DFT results

| Crystal | Space group | System | Method | Remark | Result | expt. |
|---|---|---|---|---|---|---|
| WC-type NbN | - | neutral interstitial O (O_i), 36-atom cell | r2SCAN | - | density of states within about 0.4 eV of the Fermi level 0.080 states/eV per atom | - |
| InN(10-10) surface | - | 9.3 Å film | PBE | - | electron affinity 4.78 eV | InN (P63mc): electron affinity 5.7 eV |
| zinc-blende BP(110) surface | F-43m | 9.6 Å film | HSE06@PBE | - | ionization energy 6.01 eV | - |
| AgIrLa2Sb2 | R3m | - | MACE-MPA-0 (machine-learned potential) | - | shear modulus (Hill average) 23.81 GPa; Young's modulus (Hill average) 63.74 GPa; elastic constant C11 119.1 GPa; elastic constant C12 50.69 GPa; elastic constant C13 52.99 GPa; elastic constant C33 66.94 GPa | - |
| ordered Sn0.1Si0.4Ge0.5 | Cm | neutral Si-site vacancy (V_Si) (site 2 of 2), 30-atom cell, from the pure elements | PBE | doubtful: it includes the strain energy of another functional's geometry | formation energy 1.96 eV | - |
| alpha-Li3N | - | - | LDA | - | mean electron effective mass 0.36 m_e | - |
| ordered Sc0.5Ga0.5YN2 | Pm | - | r2SCAN | - | mean electron effective mass 0.39 m_e | - |
| BiSbSe3 | R3m | sheet, 1 layer | PBE | - | ionization energy 5.61 eV | - |
| ordered In0.5Al0.25Ga0.25P0.25As0.75 | Pmm2 | - | PBEsol | - | bulk modulus 66 GPa | - |
| HfSSe | P21/m | sheet, 2 layers | r2SCAN+D3(BJ) | doubtful | mean electron effective mass 0.42 m_e | - |
| NbTaPdS6 | Cm | neutral interstitial H (H_i), 27-atom cell | PBE | - | density of states within about 0.4 eV of the Fermi level 0.171 states/eV per atom | - |
| Zr3Ru3VSi2 | P-62m | - | PBE | - | volume 16.3 Å³/atom | - |
| L12 NbRu3 | Pm-3m | (111) surface, 9.0 Å film | PBE | - | surface energy 2.21 J/m2 | - |
| chalcopyrite GaLiSe2(110) surface | - | 10.4 Å film | vdW-DF2 | - | electron affinity 3.75 eV | - |
| TaVC | P3m1 | (11-20) surface, 4.5 Å film | PBEsol | - | surface energy 3.61 J/m2 | - |
| marcasite RuP2(110) surface | - | 7.7 Å film | HSEsol | - | theoretical band gap 0.00 eV | bulk RuP2 (Pnnm): optical gap 0.8 eV (298 K) |
| hexagonal diamond Sn(0001) surface | - | 7.6 Å film, hydrogen-capped | r2SCAN | - | theoretical band gap 0.38 eV | bulk Sn (α, Fd-3m): band gap 0.0 eV (300 K) |
| SrCaSn | Pnma | (010) surface, 10.3 Å film | HSE06@PBE | - | ionization energy 3.08 eV | - |
| ordered BiSbS1.5Te1.5 | C2/m | isolated sheet, 1 layer | revTPSS | - | electron affinity 4.70 eV | - |
| Sn3HfS6Se2 | - | isolated sheet | rev-vdW-DF2 | doubtful: it includes the strain energy of another functional's geometry | energy of mixing from Sn2S3Se and Hf2S3Se as such sheets 46.02 meV/atom | - |
| ZrPbSeS2 | Pm | - | rev-vdW-DF2 | - | energy of mixing from PbZrS3 and PbZrSe3 in the R3m structure -4.542 meV/atom | - |
| ordered W0.75Mo0.25Ge0.75Si1.25 | Cm | substitutional Zn on the Ge site (Zn_Ge) (next to 1 Ge, 4 Si and 5 W), 11.1% Zn | PBEsol | - | density of states within about 0.4 eV of the Fermi level 0.227 states/eV per atom | - |
| Si2GeC | P-4m2 | - | r2SCAN | - | density of states within about 0.4 eV of the Fermi level 0.134 states/eV per atom | - |
| AlInO3 | R3m | - | PBE | - | bulk modulus 182 GPa | - |
| GaAl2Sb3 | P3m1 | (11-20) surface, 6.6 Å film | PBE+D3 | - | electron affinity 4.72 eV | - |
| Ir3Nb | - | (111)-oriented film, about 9 Å thick, with Ni for the outermost Ir | PBEsol | - | density of states within about 0.2 eV of the Fermi level 0.790 states/eV per atom | - |
| Cu2SO4 | Fddd | isolated sheet, 2 layers | r2SCAN+D4 | - | mean electron effective mass 0.79 m_e | - |
| rock-salt SnSe | Fm-3m | (001) surface, 17.8 Å film | HSE06 | - | electron affinity 3.70 eV | SnSe (orthorhombic (GeS-type, Pnma)): electron affinity 4.03 eV ((100) face, photoemission plus optical absorption) |
| PtIrSi2 | P2_1/m | - | optB86b-vdW | - | density of states within about 0.2 eV of the Fermi level 0.138 states/eV per atom | - |
| ReLi2Cl6 | R-3 | - | PBE+D3(BJ) | doubtful | hole mass (harmonic mean over directions) 2.323 m_e | - |
| zinc-blende SnC(110) surface | - | 8.9 Å film, hydrogen-capped | HSE06@PBE | - | ionization energy 4.95 eV | - |
| Ca2NCl | P-3m1 | - | PBE | - | lattice constant a 3.617 Å; lattice constant c 6.891 Å | - |